First-principles data

Formula	Symmetry	experiment	Theory	Remark	Maximum zone-center phonon frequency (no LO-TO splitting) [cm^-1]
BaSrZr2O6	Pmm2, No. 25	-	MACE-MPA-0 (machine-learned potential)	without LO-TO splitting	747
CoAl2	P-3m1	-	PBEsol	without LO-TO splitting	349
wurtzite ZnS	P63mc	ZnS (F-43m): highest zone-centre phonon = 276.9 cm⁻¹ (inelastic neutron scattering at room temperature)	PBEsol	without LO-TO splitting	337
MoCo3Ge4	R3	-	MACE-MPA-0 (machine-learned potential)	without LO-TO splitting	269